HSE06 gives Heusler FeCo<sub>2</sub>Ge a formation energy of -0.37 eV/atom. Measurements on it find a formation enthalpy of -46.39 kJ/mol (powder, 298 K, high-temperature direct synthesis calorimetry).
LDA predicts that Cs<sub>2</sub>NiBr<sub>5</sub> in I4mm (remark: doubtful: it includes the strain energy of another functional's geometry) has a formation energy of -1.35 eV/atom.
PBEsol predicts that PdP<sub>2</sub>S<sub>6</sub> in Pmna has a formation energy of -0.22 eV/atom.
TPSS gives CsTl<sub>2</sub>NbSe<sub>4</sub> in I-42m a formation energy of -0.79 eV/atom.
HSE06 predicts that C40 VSi<sub>2</sub> in P6<sub>4</sub>22 (remark: doubtful: it includes the strain energy of another functional's geometry) has a formation energy of -0.54 eV/atom. Experimentally, it has a formation enthalpy of -0.434 eV/atom (298 K).
r2SCAN predicts that BaSr<sub>5</sub>Ni<sub>2</sub>O<sub>8</sub> in C2 has a formation energy of -2.43 eV/atom.
r2SCAN predicts that ScZrLiZn in P4mm has a formation energy of -0.03 eV/atom.
HSE06 predicts that Mo<sub>2</sub>CuRh in Pmm2 (remark: doubtful: it includes the strain energy of another functional's geometry) has a formation energy of 0.05 eV/atom.
OFR2 predicts that MnAu2 in Immm has a formation energy of -0.16 eV/atom.
rVV10 gives 1T-Sc2CCl2 in P-3m1 a formation energy of -1.73 eV/atom.
MACE-MPA-0 (machine-learned potential) predicts that Sn2Ta3SbO12 in P1 has a formation energy of -2.41 eV/atom.
PBEsol predicts that CdPt5P in P4/mmm has a formation energy of -0.37 eV/atom.